DFT results

Calculations on SiGe7 (space group P-43m) with MACE-MPA-0 (machine-learned potential) yield a volume of 22.9 Å³ per atom. Calculations on spinel ZnIn2O4 (space group Fd-3m) (-1% uniaxial strain along [110]) with DFT (PBEsol) yield a mean electron mass of 0.18 electron masses. Calculations on ordered Ba0.5Sr0.5PtO3 (space group #187) with HSE03 yield a calculated band gap of 3.09 eV. With DFT (PBEsol), we obtain for Li2TaNbO6 (space group P4/m) (at 5 GPa) a hole mass (harmonic mean over directions) of 1.762 m_e. With SevenNet-0+D3(BJ) (machine-learned potential), we obtain for magnesium niobate (space group #18) an elastic Debye temperature of 482.2 K. Calculations on W3MoSe8 (space group Imm2) with GFN1-xTB (tight binding) yield a volume of 19.0 Å³ per atom. Calculations on Sr2ZnReO6 (space group #225) with WC yield a density of states within about 0.2 eV of the Fermi level of 0.424 states/eV per atom, a spin polarisation near the Fermi level of 83.46 % and a largest spin moment on one atom of 0.538 μB. Calculations on RhCoAs (space group #62) with DFT (PBE) yield a net moment of 0.14 μB per atom. With DFT (r2SCAN), we obtain for a 2D sheet of Sc2BiSbSe4Te2 (biaxial in-plane strain ε = +1%) a mean electron mass of 0.21 electron masses. With r²SCAN+rVV10, we obtain for TiNbN2 (space group P4/mmm) (-2.4% biaxial strain in the (001) plane) a density of states within about 0.2 eV of the Fermi level of 0.419 states/eV per atom and a mean Fermi velocity of 8.168 10⁵ m/s. With DFT (PBEsol), we obtain for Pb2SnTi3O9 (space group #123) a volume of 12.0 Å³ per atom. With HSE06@PBE, we obtain for CdZnNb2Se7 (space group #5) a calculated smallest direct gap of 1.146 eV. With DFT (PBEsol), we obtain for AlBAsSb (space group #160) a hole mass (harmonic mean over directions) of 0.216 m_e. With DFT (PBE), we obtain for Hf2VCN2 (space group Immm) (-1.2% biaxial strain in the (001) plane) (remark: doubtful) a volume of 10.9 Å³ per atom. With PBE+D3(BJ), we obtain for NbMoSe2Te2 (space group P-6m2) (at 4.5 GPa) a change in volume of -7.607 %. Calculations on ordered In0.5Al0.5As0.5Sb0.5 (space group #6) with DFT (r2SCAN) yield an energy of formation of -0.33 eV per atom. With hybrid DFT (HSE06), we obtain for Ga2AlPAs2 (space group #156) a calculated band gap of 1.72 eV. Calculations on Li4AgCl5 (space group #166) (uniaxially strained by -1% along [11-20]) with DFT (LDA) yield a mean electron mass of 0.64 electron masses. Calculations on Eu5AgSn3 (space group #193) with PBE+U yield a lattice constant a of 10.00 Å and a lattice constant c of 7.006 Å. Calculations on Fe6CoNi (space group Amm2) (+1% biaxial strain in the (001) plane) with vdW-DF yield a net moment of 2.18 μB per atom. Calculations on ordered PtGe0.5Si0.5 (space group #123) (with the lattice vectors of Ru2GeSi) with DFT (LDA) yield a density of states within about 0.2 eV of the Fermi level of 0.341 states/eV per atom. With CHGNet 0.3.0+D3(BJ) (machine-learned potential), we obtain for Sc2AlN3 (space group #71) (ε_biax = +1.5% in the (001) plane) a volume of 10.4 Å³ per atom. Calculations on CdPbSSe (space group #160) ((10-10)-plane biaxial strain: +2%, cell clamped out of plane) with PET-OMAD-S (machine-learned potential) yield an energy relative to the unstrained cell of 7.615 meV/atom and a mean in-plane stress, positive in tension of 2.459 GPa. When BiI (C2/m) is measured, the volume is 39.31 Å³/atom (diffraction). Calculations on bismuth monoiodide (space group #225) with r²SCAN+D3(BJ) yield a volume of 37.1 Å³ per atom. Calculations on CaCdZn6S8 (space group #111) with DFT (PBE) yield a volume of 22.1 Å³ per atom. Experimentally, unstrained AgCuS (Pmc21) has a volume of 17.58 Å³/atom (13 K, diffraction). Calculations on silver copper sulfide (space group #62) (uniaxially strained by +0.5% along [010]) with DFT (PBE) yield a volume of 18.6 Å³ per atom. Measurements on TiN (Fm-3m) at ambient pressure find a volume of 9.51 Å³/atom (diffraction). Calculations on rock-salt TiN (space group Fm-3m) (at 9 GPa) with PET-OMat-S (machine-learned potential) yield a volume of 9.3 Å³ per atom. Calculations on Cs2Ni3P2Cl2 (space group #42) (at 2 gigapascals) with DFT (PBEsol) yield a calculated smallest direct gap of 1.386 eV. With DFT (LDA), we obtain for ordered Ba0.5Sr0.5HfO3 (space group #123) a volume of 13.7 Å³ per atom. Calculations on β-NiZn (space group #221) with DFT (PBEsol) (remark: without LO-TO splitting) yield a top optical phonon of 253 cm⁻¹. With DFT (PBEsol), we obtain for LaYAl2O6 (space group #44) (remark: doubtful) a hole mass (harmonic mean over directions) of 0.999 m_e. Calculations on B2 ZrRu (space group Pm-3m) with vdW-DF-cx yield a bulk modulus of 198 GPa.